Formula	Space group	Functional	Mean atomic volume [Å^3/atom]	measured
PbMg5	R32	PBEsol	23	-
S	P3_121	revPBE+D3	26	S (Fddd): volume 26.15 Å³/atom (293 K, diffraction)
NbSeTe	P6_3mc	r2SCAN+rVV10	25	-
ordered GaP0.75As0.25	Amm2	GFN1-xTB (tight binding)	23	-